DFT results

crystal & space group & system & experimental value & theory & remark & result \\
\hline
fluorite-type lanthanum dihydride & Fm-3m, #225 & biaxially strained by -0.5% in the (001) plane & unstrained LaH2 (Fm-3m): resistivity = 30 μΩ cm (295 K) & r2SCAN meta-GGA & - & electrical resistivity at 300 K 21.3 micro-ohm cm \\
B1 lithium bromide & - & 10 GPa & LiBr (NaCl structure, Fm-3m) at ambient pressure: transverse speed of sound = 2.072 km/s (polycrystal, derived from elastic constants and density, VRH average); LiBr (rock salt, Fm-3m) at ambient pressure: longitudinal speed of sound = 3.613 km/s (300 K, Hill average of single-crystal elastic constants, ultrasonic pulse); LiBr (rocksalt, Fm-3m) at ambient pressure: Debye temperature = 274 K (calorimetric, low-temperature limit) & PET-OMAD-S (machine-learned potential) & - & aggregate compressional wave velocity V$_{P}$ 5.236 km s⁻¹; isotropic aggregate V$_{S}$ 2.785 km s⁻¹; elastic-constant Debye temperature T$_{D}$ 367.8 K \\
B2 rhodium aluminide & Pm-3m, #221 & 6 GPa & - & DFT (PBEsol) & - & cell volume per atom 12.8 A^3/atom \\
KAuF4 & I4/mcm & - & - & PET-OMAD-S (machine-learned potential) & - & K$_{0}$ 22 GPa \\
D022 vanadium trialuminide & - & under uniaxial strain of +3% in the [110] direction & - & r2SCAN meta-GGA & - & average Fermi velocity 2.198 10⁵ m/s; energy relative to the unstrained structure 11.60 meV/atom; applied uniaxial stress (σ > 0 for tension) 8.234 GPa \\
Hf$_{2}$RuC & P6$_{3}$/mmc, #194 & - & - & AM05 & doubtful: it includes the strain energy of another functional's geometry & E$_{form}$ -0.56 eV atom⁻¹ \\
TaMo & Pm-3m & on the lattice of WMo & - & DFT (PBEsol) & doubtful & average Fermi velocity 8.988 10⁵ m/s \\
HgZnSeTe & R3m & - & - & Stillinger-Weber (force field) & - & lowest q = 0 optical phonon frequency ν$_{opt}$ (minus sign if imaginary) 57.67 cm⁻¹ \\
CaZnO$_{2}$ & I4$_{1}$/amd, #141 & - & - & rigid-ion Morse (force field) & without LO-TO splitting & ω$_{max}$(Γ) 609 cm⁻¹ \\
lithium gallium sulfide (LiGaS$_{2}$) & I-42d, #122 & - & - & DFT (PBEsol) & without LO-TO splitting & ω$_{max}$(Γ) 382 cm⁻¹ \\
In$_{2}$GaN$_{3}$ & P-3m1, #164 & biaxially strained by +2% in the (0001) plane & - & MACE-MPA-0 (machine-learned potential) & without LO-TO splitting & ω$_{max}$(Γ) 495 cm⁻¹ \\
dibarium nitride (Ba$_{2}$N) & R-3m, #166 & +4.5% shear deformation between [11-20] and [0001] & - & DFT (PBEsol) & - & average nearest-neighbor distance 2.703 angstrom; distance from nitrogen to the closest atom in its first coordination shell 2.703 angstrom; maximum first-shell N–neighbour separation r$_{max}$ 2.706 angstrom \\
ordered Sc$_{0.5}$In$_{0.5}$N & R-3m, #166 & +5.4% shear deformation between [0001] and [1-100] & - & DFT (PBEsol) & doubtful & harmonic average of the effective mass of holes over crystal directions 0.401 m_0 \\
titanium trialuminide (TiAl$_{3}$) & P4/mmm, #123 & at the lattice parameters of CoAl$_{3}$ & - & DFT (PBEsol) & - & near-Fermi-level density of states (DOS, window half-width ≈ 0.2 eV) 0.720 states/eV per atom \\
α-tungsten carbide & - & biaxially strained by +2% in the (0001) plane & - & SevenNet-0 (machine-learned potential) & - & energy relative to the unstrained structure 15.21 meV/atom; ⟨σ$_{∥}$⟩ (tension positive) 10.93 GPa \\
palladium (Pd) & - & under uniaxial strain of +1.2% in the [001] direction & - & DFT (PBE) & - & resistivity–mean free path product in the basal plane 4.365 10⁻¹⁶ Ω m²; product of resistivity and electron mean free path along the c direction 4.330 10⁻¹⁶ Ω m²; energy relative to the unstrained structure 0.584 meV/atom; applied uniaxial stress (σ > 0 for tension) 0.978 GPa \\
CaAl2Si2-type BaMg$_{2}$As$_{2}$ & P-3m1, #164 & - & - & WC+SOC & - & theoretical smallest direct gap 1.368 eV \\
In$_{3}$P$_{2}$N & I-4m2, #119 & - & - & DFT (PBEsol) & - & density ρ 5.370 g/cm^3; average nearest-neighbor distance 2.378 angstrom; a-axis lattice constant 3.963 angstrom; lattice parameter c 16.55 angstrom; mean distance between the nitrogen site and the 4 closest atoms 2.251 angstrom \\
NbV & Pm-3m, #221 & - & - & DFT (PBEsol) & - & density ρ 7.808 g/cm^3; average nearest-neighbor distance 2.709 angstrom; a-axis lattice constant 3.128 angstrom; mean distance between the vanadium site and the 8 closest atoms 2.709 angstrom \\
zinc indate (ZnIn$_{2}$O$_{4}$) & Fd-3m, #227 & at the lattice parameters of ZnGa$_{2}$O$_{4}$ & - & HSE06@PBE & - & theoretical bandgap energy 4.03 eV \\
hexagonal sodium antimonide & P6$_{3}$/mmc, #194 & - & - & DFT (PBE) & - & harmonic average of the effective mass of holes over crystal directions 0.173 m_0 \\
TiRuAgCu & I-4m2 & - & - & DFT (PBEsol) & - & lowest q = 0 optical phonon frequency ν$_{opt}$ (minus sign if imaginary) 140.2 cm⁻¹; ab-plane electron-phonon resistivity at 300 K 35.36 micro-ohm cm; phonon-limited resistivity along the c axis at 300 K 17.94 micro-ohm cm; electron-phonon mass enhancement parameter λ 0.179; electron MFP at 300 K 11.32 nm \\
rock salt titanium monocarbide & - & biaxially strained by +0.8% in the (001) plane & - & DFT (PBEsol) & - & near-Fermi-level density of states (DOS, window half-width ≈ 0.2 eV) 0.151 states/eV per atom; average Fermi velocity 5.632 10⁵ m/s; ħω_p (directional average) 3.574 eV; unscreened plasma energy in the basal plane 3.587 eV; unscreened plasma frequency along c 3.547 eV; directionally averaged resistivity–mean free path product 23.54 10⁻¹⁶ Ω m² \\
half-Heusler titanium cobalt antimonide & - & (001) biaxial strain, ε$_{∥}$ = +2.4%, ε$_{⊥}$ = 0 & - & WC & - & energy relative to the unstrained structure 19.70 meV/atom; ⟨σ$_{∥}$⟩ (tension positive) 7.991 GPa \\
antifluorite rubidium sulphide & Fm-3m, #225 & +2.25% strain along the [001] axis, no transverse cell relaxation & - & HSE06@PBE & - & theoretical bandgap energy 2.85 eV \\
Ti3Pt & Pm-3n & - & volume = 15.91 Å³/atom (diffraction) & DFT (PBEsol) & - & cell volume per atom 15.4 A^3/atom \\
AlB2-type niobium diboride & P6/mmm, #191 & - & resistivity = 32 μΩ cm (AlB2 type, 298 K), resistivity = 12 μΩ cm (298 K, probably sintered sample), electron–phonon coupling constant = 0.36 (polycrystal, by McMillan's formula, McMillan formula from calorimetric Tc and Debye temperature) & DFT (PBEsol) & doubtful & ab-plane electron-phonon resistivity at 300 K 8.634 micro-ohm cm; phonon-limited resistivity along the c axis at 300 K 8.391 micro-ohm cm; electron-phonon mass enhancement parameter λ 0.686 \\
CaMg$_{2}$As$_{2}$ & P-3m1, #164 & - & volume = 23.26 Å³/atom (diffraction) & r²SCAN+D3(BJ) & - & cell volume per atom 22.9 A^3/atom \\
MgC2 & I4/mmm & - & - & DFT (PBEsol) & - & modulus of rigidity (Hill average) 35.26 GPa; isotropic Young's modulus in the Voigt–Reuss–Hill (VRH) scheme 91.30 GPa; C11 103.4 GPa; C12 18.36 GPa; C13 44.42 GPa \\
Mo$_{3}$Ag & Pm-3m, #221 & - & - & DFT (PBEsol) & - & C44 163.6 GPa; Voigt-Reuss-Hill Poisson ratio ν$_{VRH}$ 0.324; aggregate compressional wave velocity V$_{P}$ 5.923 km s⁻¹; isotropic aggregate V$_{S}$ 3.020 km s⁻¹; elastic-constant Debye temperature T$_{D}$ 405.0 K \\
cubic lead difluoride & - & - & Poisson's ratio = 0.334 (fluorite, single crystal, 298 K, Hill average of single-crystal constants, resonance), longitudinal speed of sound = 3.431 km/s (fluorite, 300 K, Hill average of single-crystal elastic constants, ultrasonic pulse), transverse speed of sound = 1.717 km/s (fluorite, single crystal, 300 K, Hill average of single-crystal constants, ultrasonic pulse), Debye temperature = 218 K (β) & DFT (PBEsol) & - & Voigt-Reuss-Hill Poisson ratio ν$_{VRH}$ 0.357; aggregate compressional wave velocity V$_{P}$ 3.697 km s⁻¹; isotropic aggregate V$_{S}$ 1.742 km s⁻¹; elastic-constant Debye temperature T$_{D}$ 226.9 K \\
B3 beryllium telluride & - & - & BeTe (F-43m): C11 = 89 GPa (film, Raman frequencies of folded acoustic phonons) & DFT (PBEsol) & - & harmonic average of the effective mass of holes over crystal directions 0.275 m_0; modulus of rigidity (Hill average) 40.69 GPa; isotropic Young's modulus in the Voigt–Reuss–Hill (VRH) scheme 99.66 GPa; C11 99.96 GPa; C12 40.53 GPa \\